Calculations on As2BaCaHg [Cmc2_1, no. 36] with PET-MAD-S 1.6 (machine-learned potential) (remark: without LO-TO splitting) yield a highest Γ-point phonon frequency of 231 cm⁻¹.
With HSE06 hybrid DFT, we obtain for TaMo7 [Immm] a density of states N(E) averaged over approximately EF ± 0.2 eV of 0.410 states/eV per atom.
Calculations on Cr3Ni [Pm-3n, no. 223] with GGA-PBEsol yield an average volume per atom of 11.0 Å^3/atom.
Calculations on AlCTi2 MAX phase with r2SCAN meta-GGA yield a C33 of 295.0 GPa, a C44 of 119.8 GPa, a Poisson's ratio from the Hill-averaged bulk and shear moduli of 0.169, a polycrystalline longitudinal elastic wave velocity vl of 8.810 km/s, a polycrystalline transverse sound velocity of 5.559 km/s and a θD from elastic constants of 758.2 K. Experimentally, it has a Poisson's ratio of 0.19 (polycrystal, ultrasonic speeds of sound), a longitudinal speed of sound of 8500 m/s (211 MAX phase), a transverse speed of sound of 5400 m/s (211 MAX phase) and a Debye temperature of 732 K (211 MAX phase, from elastic constants).